Calculated properties

At the r2SCAN level, K$_2$HgTiO$_4$ (potassium mercury titanium oxide) in Amm2, No. 38 shows an average volume per atom of 16.1 Å³/atom.

At the r2SCAN, from the optical spectrum level, GaSb$_2$O$_6$ in P4$_2$/mnm, No. 136 shows an intraband plasma frequency of 2.96 eV.

At the r2SCAN level, ThRh$_3$B$_2$ (thorium rhodium boride) in P6/mmm, No. 191 shows an E$_{form}$ of -0.76 eV per atom.

At the phonons alone in PBEsol, at 300 K level, δ′-NbN shows an electron MFP at 300 K of 15.5 nm.

According to r2SCAN, ZnHfF$_6$ (zinc hafnium fluoride) in P312, No. 149 has a net spin moment of 0.00 μ_B/atom.

At the a calculation of effective masses (r2SCAN on HSE06's structure, without spin-orbit coupling) level, K$_2$AgAuH$_6$ (potassium silver gold hydride) in I4/mmm, No. 139 shows an avg. m$_h$* of 0.36 m_e, an electron density-of-states effective mass of 5.04 m_e, an effective electron mass m$_n$* in the direction of lowest mass of 0.52 m_e, an electron effective mass in the heaviest direction of 1.20 m_e, a CB to CB+1 separation ΔE at the CBM k-point of 1.22 eV and a valence-band DOS effective mass of 1.01 m_e.

According to r2SCAN+rVV10, InGeTe$_3$ in R$\bar{3}$, No. 148 has an E$_{exfol}$ of 16.9 meV/Å^2.

At the r2SCAN level, intermetallic PaOsSn in P$\bar{6}$2m, No. 189 shows a net spin moment of 0.00 μ_B/atom.

At the PBEsol level, intermetallic VPtAl in F$\bar{4}$3m, No. 216 shows an average volume per atom of 16.5 Å³/atom.

Measurements on Sb2Te2Se (R-3m) find a volume of 30.32 Å³/atom (302 K, diffraction). According to r2SCAN+D4, tetradymite-type Sb$_2$Te$_2$Se in R$\bar{3}$m, No. 166 has an average volume per atom of 31.3 Å³/atom.

At the r2SCAN level, Y$_2$O$_2$Te in I4/mmm, No. 139 shows a mass density of 5.84 g cm⁻³, a signed distance to the hull of all other phases (positive above) of -108 meV atom⁻¹ and a cohesive energy of the solid of 6.49 eV per atom.

According to PBEsol with Hubbard-I f levels, YbRhH3 in Pm-3m has a DFT+Hubbard-I bandgap, when zero or bounded by a 4f state of 0.0 eV.

According to r2SCAN+rVV10, Li$_2$BrO$_2$(ClO$_2$) in Cm, No. 8 has a net spin moment of 0.00 μ_B/atom.

At the r2SCAN+rVV10 level, Hg$_2$Zn$_2$(SO$_4$)$_3$ in R$\bar{3}$c, No. 167 shows a net spin moment of 0.00 μ_B/atom.

According to r2SCAN+rVV10, CsPSe$_3$ in C2/c, No. 15 has a mass density of 4.06 g cm⁻³, a signed distance to the hull of all other phases (positive above) of 62 meV atom⁻¹ and a cohesive energy of the solid of 3.10 eV per atom.

Experimentally, Pb3(PO4)2 (C2/c) has a formation enthalpy of -620.3 kcal/mol (single crystal, 298 K). According to r2SCAN+rVV10, monoclinic Pb3(PO4)2 in C2/c has an E$_{form}$ of -2.11 eV per atom.